Within HSE06, the (100) surface of YbH2 (ytterbium(II) hydride) (#62) (t_film = 11.3 Å) (remark: 4f levels left out) is found to have an electron affinity χ of 1.96 eV.
Within WC, S_Cu^{0} in CuCrS2 (copper chromium disulfide) (#160) (28-atom supercell at +3% equibiaxial strain parallel to (0001), pure elements as reservoirs) (remark: doubtful: it includes the strain energy of another functional's geometry) is found to have a defect formation energy of 1.35 eV.
Within PBEsol, the (11-20) surface of Ge3C (#186) (t_film = 9.1 Å) is found to have an electron affinity χ of 4.12 eV.
The (100) surface of Ge5C (#119) (7.5 Å thick hydrogen-passivated film) was studied in PBE, where its computed electronic band gap equals 0.00 eV.
V_Li^{0} in LiFeP (#129) (calculated in a cell of 24 atoms) was studied in PBEsol, where its average displacement of first-nearest-neighbor atoms away from the defect site equals -0.006 Å and its largest displacement of a host atom equals 0.051 Å.
Pb substituting for Ti (site 2 of 2) in HfTi2TaSi8 (Pm) (1 in 4) was studied in PBEsol, where its electronic density of states near the Fermi level (within about 0.4 eV) equals 0.360 states/eV per atom.
Ta substituting for Zr in ZrOsP (P-62m) (11.1% Ta) was studied in r2SCAN, where its electronic density of states near the Fermi level (within about 0.4 eV) equals 0.351 states/eV per atom.
The (010) surface of AlTaO4 (Pbcn) (5.6 Å film) was studied in HSE06@PBE, where its computed smallest valence-to-conduction band gap at the same k-point equals 6.317 eV.
The (10-10) surface of wurtzite gallium(III) antimonide (t_film = 11.2 Å) was studied in PBEsol+D3(BJ) (remark: doubtful: it includes the strain energy of another functional's geometry), where its surface formation energy equals 0.73 J m⁻².
Within LDA, the (11-20) surface of ZrVC2 (#166) (t_film = 4.7 Å) is found to have a workfunction of 4.21 eV.
Within LDA, TiSnSe4 (#10) is found to have a cell volume per atom of 22.7 Å³ per atom.
The (100) surface of GaAlP2 (#115) (t_film = 5.8 Å) was studied in PBEsol (remark: doubtful: it includes the strain energy of another functional's geometry), where its surface formation energy equals 0.99 J m⁻².
The (110) surface of zinc blende cadmium monosulfide (#216) (t_film = 6.3 Å) was studied in rSCAN, where its IP equals 6.21 eV. Experiment gives CdS (phase not stated) an ionisation energy of 6.7 eV (single crystal, (110) face, 1x1 surface).
The (10-10) surface of alpha-AlF3 (R-3c) (5.7 Å film) was studied in PBEsol, where its electron affinity χ equals 3.88 eV.
Within r2SCAN, the (11-20) surface of CdBe4S3Se2 (#160) (t_film = 5.4 Å) is found to have a mean nearest-neighbour distance of 2.117 Å, a slab thickness between the outermost nuclei of 4.496 Å and a minimum nearest-neighbour distance of 2.011 Å.
The (100) surface of SiO2 (silicon(IV) oxide) (#33) (t_film = 5.1 Å) was studied in r2SCAN (remark: doubtful: it includes the strain energy of another functional's geometry), where its surface formation energy equals 0.81 J m⁻². Measurements on SiO2 (amorphous) find a mean surface energy of 0.26 J/m² (296 K, total surface energy, anhydrous, heat of solution).
LiZn (#65) was studied in PBE, where its cell volume per atom equals 14.7 Å³ per atom. In experiments on LiZn (Fd-3m), the volume is 15.14 Å³/atom (diffraction).
V_Al^{0} (site 2 of 2) in rhombohedral tetraaluminium tricarbide (#166) (28-site supercell, μ_C at the C-rich limit) was studied in LDA, where its defect formation energy equals 4.72 eV.
V_B^{0} in LaB4C2 (#123) (28-atom supercell, referenced to the pure elements) was studied in PBEsol (remark: doubtful: it includes the strain energy of another functional's geometry), where its defect formation energy equals -0.78 eV.
In2PAs (#31) was studied in PBE0, where its computed electronic band gap equals 1.36 eV.
Within PBEsol, HfTiO4 (hafnium titanate) (#11) is found to have a cell volume per atom of 18.4 Å³ per atom.
The (100) surface of LiCu2P2 (#139) (t_film = 3.9 Å) was studied in PBE, where its electronic density of states near the Fermi level (within about 0.2 eV) equals 0.461 states/eV per atom.
V_Sb^{0} (site 2 of 2) in Bi2Sb2S3Te3 (#8) (30-atom supercell, referenced to the pure elements) was studied in MACE-MPA-0+D3(BJ) (machine-learned potential), where its defect formation energy equals 1.40 eV.
V_Se^{0} in a sheet of Ga2SeS (calculated in a cell of 36 atoms) was studied in HSE06@PBE, where its computed widest DOS gap near the Fermi level E_F equals 1.490 eV and its computed electronic gap between occupied and empty levels equals 1.490 eV.
Within HSE06@PBE, a (11-20) film of GaAlSbBi (about 9 Å thick (on the ordered crystal's own axes)) is found to have an electron affinity χ of 3.62 eV.
Within PBEsol, C_i^{0} in HfZn2Ge (#123) (32-atom supercell, referenced to the pure elements) (remark: doubtful) is found to have a defect formation energy of 0.95 eV.
A 2D sheet of Zr3Se4S2 was studied in PBE, where its electron affinity χ equals 5.32 eV.
A slab cut parallel to the (101) plane of SrFe2As2 (strontium iron arsenide) (~8 Å thick) was studied in PBE (remark: doubtful), where its length of lattice vector a equals 3.973 Å, its b equals 12.32 Å, its mean nearest-neighbour distance equals 2.462 Å and its thickness d from the bottommost to the topmost atom equals 5.763 Å.
Within PBEsol, the (001) surface of Sn (Cmce) (9.7 Å film) is found to have a computed electronic band gap of 0.00 eV. When bulk Sn (α) is measured, the band gap is 0.0 eV (0 K, direct).
Within PBEsol, the (001) surface of face-centered cubic copper (t_film = 7.3 Å) is found to have an electronic density of states near the Fermi level (within about 0.2 eV) of 0.324 states/eV per atom.
Within rev-vdW-DF2, HfZrSe2Te2 (#6) is found to have an electronic density of states near the Fermi level (within about 0.2 eV) of 0.207 states/eV per atom.
Within RPBE, the (10-11) surface of In (R-3m) (14.4 Å film) (remark: doubtful) is found to have an electronic density of states near the Fermi level (within about 0.2 eV) of 0.564 states/eV per atom.